Simulation summary

Within PET-OMat-S (machine-learned potential), tetragonal ZnRu$_{4}$La$_{2}$Ge$_{3}$ (#115) is found to have an atomic volume of 18.9 Å³/atom.
Within MS0, HgCd3SeTe3 (P3m1) is found to have an atomic volume of 33.2 Å³/atom.
TaGeSe2 (P-6m2) was studied in LDA, where its atomic volume equals 20.9 Å³/atom.
Within HSEsol, tetragonal AuNi (#129) (remark: doubtful: the cell isn't fully relaxed) is found to have an atomic volume of 14.1 Å³/atom.
Within PBEsol, herzenbergite (SnS) (-0.75% uniaxial strain along [010]) is found to have an atomic volume of 23.5 Å³/atom. Experimentally, unstrained SnS (Pnma) has a volume of 24.54 Å³/atom (diffraction).
monoclinic CuCa$_{2}$N$_{2}$ (#12) was studied in r2SCAN+rVV10, where its atomic volume equals 15.4 Å³/atom.
Within PET-OMat-S (machine-learned potential), Ti6MoWCo4 (No. 139) is found to have an atomic volume of 14.1 Å³/atom.
rhombohedral GaIn$_{2}$ScN$_{4}$ (#160) was studied in PBEsol, where its atomic volume equals 11.4 Å³/atom.
cubic Al$_{3}$Rh (#223) was studied in HSE06, where its atomic volume equals 14.4 Å³/atom.
Within LDA, orthorhombic CuKTe (#63) is found to have an atomic volume of 37.6 Å³/atom. As measured, CuKTe (P63/mmc) has a volume of 28.57 Å³/atom (diffraction).
Within MS2, cubic Ru$_{3}$HfB (#221) is found to have an atomic volume of 13.5 Å³/atom.
tetragonal AgCoHf$_{4}$ (#123) was studied in optPBE-vdW, where its atomic volume equals 19.3 Å³/atom.
Within r2SCAN+D4, rhombohedral Li$_{8}$SF$_{6}$ (#148) is found to have an atomic volume of 10.4 Å³/atom.
orthorhombic Sc$_{2}$RbCl$_{7}$ (#65) (-3% biaxial strain in the (001) plane) was studied in PBEsol, where its atomic volume equals 24.4 Å³/atom.
Within PET-MAD-S 1.6+D3(BJ) (machine-learned potential), triclinic LiNaH$_{2}$Se$_{2}$ (#1) is found to have an atomic volume of 20.0 Å³/atom.
Within SCAN+rVV10, hexagonal BN (#187) is found to have an atomic volume of 8.8 Å³/atom. When BN (F-43m) is measured, the volume is 5.91 Å³/atom (diffraction).
Within PBEsol, rhombohedral CoHfGe$_{2}$Si$_{2}$ (#160) is found to have an atomic volume of 15.9 Å³/atom.
Li2ZrCl6 (R-3) was studied in r2SCAN+D3(BJ), where its atomic volume equals 22.4 Å³/atom.
Within HSE06, orthorhombic AlGaZn$_{2}$Sc (#44) is found to have an atomic volume of 17.3 Å³/atom.
tetragonal AlNi$_{2}$Mg (#123) (+2.25% uniaxial strain along [110]) was studied in AM05, where its atomic volume equals 12.8 Å³/atom.
Within r2SCAN+D3(BJ)-ATM, Zr4TeSe3 (I4mm) is found to have an atomic volume of 22.1 Å³/atom.
tetragonal GaRuSr$_{2}$N (#123) was studied in PBEsol, where its atomic volume equals 21.2 Å³/atom.
Within HSE06, trigonal HgBe$_{3}$S$_{3}$Se (#156) is found to have an atomic volume of 17.5 Å³/atom.
Within GFN1-xTB (tight binding), open-framework Si (Si24) (+1.6% uniaxial strain along [010]) is found to have an atomic volume of 23.9 Å³/atom. When unstrained Si (Fd-3m) is measured, the volume is 20.02 Å³/atom (300 K, diffraction).